NbSSe [R3m], free-standing 2D crystal, 1 layer by MS2 -> density of states within about 0.2 eV of the Fermi level 0.884 states/eV per atom
TaMo [Pm-3m], (110) surface plane, 4.5 Å film by PET-OMAD-S (machine-learned potential) -> surface energy 2.8 J/m2
ordered NbAs0.5P0.5 [Imm2], (100) surface plane, 10.0 Å film by PBEsol (remark: doubtful: it includes the strain energy of another functional's geometry) -> surface energy 2.7 J/m2
GaAl2Sb3 [P3m1], (11-20) surface plane, 4.4 Å film by PBE0@PBE -> calculated band gap 2.6 eV
α-cristobalite SiO2 [P41212], (001) surface, 5.2 Å film by PBE -> ionization potential 7.8 eV [measured: SiO2 (amorphous): ionisation energy 9.4 eV]
NiFe [C2], (100) surface, 8.1 Å film by r2SCAN -> magnetic moment 1.8 μB/atom
Mn2V2O7 [C2/m] by PBEsol+U -> largest spin moment on one atom 4.286 μB [measured: Mn2V2O7 (alpha, triclinic, P-1): ordered moment 5.19 μB (single crystal, for Mn, 4 K, single-crystal neutron diffraction refinement)]
ScPdSb, (110) film, about 9 Å thick (on the ordered crystal's own axes), with Ta for the outermost Sb by PBEsol -> work function 3.9 eV